compound; symmetry; system; theory; remark; result; lab value
triclinic Cu₃AgIn₂; P1; -; PET-OMat-S (machine-learned potential); doubtful: the cell and its end members may not have kept one structure; energy of mixing ΔE_mix (reference states: Ag₂In and Cu₂In, both in space group C2/c) -3.619 meV per atom; -
triclinic Ag₂Pd₂AuSn; P1; -; PET-OMat-S (machine-learned potential); -; enthalpy of formation -0.2 eV/atom; -
hexagonal ordered Sn₀.₅Ge₀.₅; P6₃mc; -; GFN1-xTB (tight binding); -; mean atomic volume 28 Å^3/atom; -
D03 Fe₃Ge; -; [111] axis strained uniaxially by +2.4%; HSE06 hybrid DFT; -; magnetic moment per atom 2.1 μ_B/atom; unstrained Fe3Ge (Fm-3m): saturation moment per atom = 1.323 μB (saturation magnetisation)